DFT results

1. trilithium arsenide in Fm-3m: DFT (r2SCAN) formation energy -0.8 eV/atom [measured: Li3As (P63/mmc): formation enthalpy -340 kJ/mol]
2. AuYSe2 in C2/m: DFT-PBEsol formation energy -1.1 eV/atom
3. ordered Ba0.25Ca0.75Se in P63/mmc: DFT (r2SCAN) formation energy -2.3 eV/atom
4. InBaSb in P3m1: DFT (r2SCAN) formation energy -0.9 eV/atom
5. Al4NAs2Bi in I-4: PET-OMAD-S (machine-learned potential) formation energy -0.4 eV/atom
6. ordered NaRbS0.5Se0.5 in P4mm: DFT (LDA) (remark: doubtful: it includes the strain energy of another functional's geometry) formation energy -0.9 eV/atom
7. ZnNiAs in F-43m: hybrid DFT (HSE06) (remark: doubtful: it includes the strain energy of another functional's geometry) formation energy -0.3 eV/atom
8. ordered Sn0.5Ge0.125Si0.375 in R3m: DFT (LDA) formation energy 0.2 eV/atom
9. ZnNiY2 in P4/mmm: DFT (r2SCAN) formation energy -0.4 eV/atom
10. Al2Cu4Y in I4/mmm: r²SCAN+SOC formation energy -0.4 eV/atom
11. AlMgBa2BO6 in R3m: DFT (r2SCAN) formation energy -2.9 eV/atom
12. Cu2PtTi in I4/mmm: DFT (r2SCAN) formation energy -0.5 eV/atom
13. La2SrSe3 in P-3m1: PET-OMat-S (machine-learned potential) formation energy -2.0 eV/atom
14. MnCd2I6 in P-31m: DFT (LDA) formation energy -0.9 eV/atom
15. Pb2MgCrO6 in I4/m: OFR2 (remark: doubtful: it includes the strain energy of another functional's geometry) formation energy -1.7 eV/atom
16. GaAsS4 in I-4: DFT-PBEsol formation energy -0.3 eV/atom
17. AsTaO4 in Cm: vdW-DF-cx (remark: doubtful: it includes the strain energy of another functional's geometry) formation energy -2.1 eV/atom
18. In2TlCsI4 in P2/m: BLYP formation energy -1.0 eV/atom
19. Au4V in C2/m: PET-OMat-S (machine-learned potential) formation energy 0.0 eV/atom
20. MgNi3B in Pm-3m: RPA@r²SCAN formation energy -0.2 eV/atom
21. AlIn4Ir4B in C2/m: MACE-MPA-0 (machine-learned potential) formation energy -0.3 eV/atom
22. NiSc in Pm-3m: DFT-PBEsol formation energy -0.5 eV/atom [measured: formation enthalpy -89.3 kJ/mol (give or take 0.024, by direct synthesis calorimetry)]
23. ordered Cd0.5Hg0.25Zn0.25S in P-4m2: DFT (LDA) formation energy -0.6 eV/atom
24. copper metastannate in Pnma: DFT-PBEsol formation energy -1.1 eV/atom
25. Y2In2Se3S3 in P1: SevenNet-0 (machine-learned potential) formation energy -1.2 eV/atom
26. Al2Sc3YN6 in P2/m: rVV10 formation energy -1.6 eV/atom
27. CuAl2Ta in P4/mmm: DFT-PBEsol formation energy -0.3 eV/atom
28. barium indium oxide in P4/mmm: DFT-PBEsol formation energy -2.1 eV/atom
29. Ru3Ni2 in R-3m: DFT (r2SCAN) formation energy 0.2 eV/atom
30. RhZrHf2 in P4/mmm: RPA@r²SCAN formation energy -0.4 eV/atom
31. AgPd3ZrHf in Imm2: r²SCAN+SOC formation energy -0.7 eV/atom
32. ZnCaOTe in P63mc: DFT-PBEsol formation energy -1.6 eV/atom